{"compound": "AlIn2N3", "space_group": "P-3m1", "system": "pressurized to 8 GPa", "method": "PBEsol", "theoretical bandgap energy [eV]": 1.42}
{"compound": "2H-silicon carbide", "space_group": "P63mc", "system": "wurtzite starting geometry", "measured": "band gap 3.3 eV (2H, indirect)", "method": "PBE0@PBE", "theoretical bandgap energy [eV]": 3.82}
{"compound": "GaSb (gallium antimonide)", "system": "same cell size and shape as AlSb", "measured": "unstrained GaSb (zincblende, F-43m): band gap 0.67 eV (300 K)", "method": "PBE+SOC", "theoretical bandgap energy [eV]": 0.00}
{"compound": "HfNb2O6", "space_group": "I4/mmm", "method": "PBEsol", "theoretical bandgap energy [eV]": 0.00}
{"compound": "Ga4TeSe3", "space_group": "P-3m1", "method": "HSE06@PBE", "theoretical bandgap energy [eV]": 1.34}
{"compound": "GaAl3N4", "space_group": "Pm", "system": "+1.5% biaxial strain in the (001) plane", "measured": "Al0.75Ga0.25N (alloy, wurtzite, P63mc): band gap 5.25 eV (film, 300 K, deep-UV photoluminescence)", "method": "HSE06@PBE", "theoretical bandgap energy [eV]": 4.68}
{"compound": "Cd4SSeTe2", "space_group": "Pm", "method": "r2SCAN+D3(BJ)", "theoretical bandgap energy [eV]": 0.59}
{"compound": "CdPbS2", "space_group": "R3m", "method": "PBE+D3(BJ)", "theoretical bandgap energy [eV]": 1.21}
{"compound": "LaYHf2O7", "space_group": "Imma", "system": "+0.5% biaxial strain in the (100) plane", "method": "PBE0@PBE", "theoretical bandgap energy [eV]": 6.23}
{"compound": "Hg4SSeTe2", "space_group": "Pmm2", "method": "SCAN", "theoretical bandgap energy [eV]": 0.00}
{"compound": "GeSi3V4", "space_group": "Pmmm", "method": "TPSS", "theoretical bandgap energy [eV]": 0.00}
{"compound": "CaMn2Sb2", "space_group": "P-3m1", "method": "r2SCAN", "theoretical bandgap energy [eV]": 0.41}
{"compound": "HfS4Zr", "system": "freestanding sheet, uniaxial strain of +2% in the sheet plane, transverse to the shortest primitive vector", "method": "optB88-vdW", "theoretical bandgap energy [eV]": 1.21}
{"compound": "Hg2SeTe", "space_group": "P-4m2", "system": "same cell size and shape as Cd2SeTe", "method": "HSE06", "theoretical bandgap energy [eV]": 0.00}
{"compound": "Cs4LiFeBr8", "space_group": "P4/mmm", "system": "+4.5% biaxial strain in the (001) plane, other dimensions held", "method": "PBEsol", "theoretical bandgap energy [eV]": 0.00}
{"compound": "Ir3LaSi2", "space_group": "P6/mmm", "method": "r2SCAN", "theoretical bandgap energy [eV]": 0.00}
{"compound": "I-gold(I) bromide", "method": "optB88-vdW", "theoretical bandgap energy [eV]": 1.68}
{"compound": "GaInTe2", "space_group": "I222", "system": "under biaxial strain of -1.5% in the (001) plane", "method": "PBEsol", "theoretical bandgap energy [eV]": 0.00}
{"compound": "β-indium monoselenide", "system": "under biaxial strain of -1.5% in the (0001) plane", "measured": "unstrained InSe (P63/mmc): band gap 1.28 eV", "method": "HSE06@PBE", "theoretical bandgap energy [eV]": 1.27}
{"compound": "Co7Mo3W3", "space_group": "R3m", "method": "LAK", "theoretical bandgap energy [eV]": 0.00}
{"compound": "Au4GaPb", "space_group": "R3", "system": "at 12 GPa", "method": "PBE+D3(BJ)", "theoretical bandgap energy [eV]": 0.00}
{"compound": "Hg2SSe", "space_group": "P3m1", "method": "PBE0", "theoretical bandgap energy [eV]": 0.52}
{"compound": "LiScO2", "space_group": "I41/amd", "method": "r2SCAN0", "theoretical bandgap energy [eV]": 6.93}
{"compound": "BiGaGe2Te5", "space_group": "P3m1", "method": "SCAN", "theoretical bandgap energy [eV]": 0.00}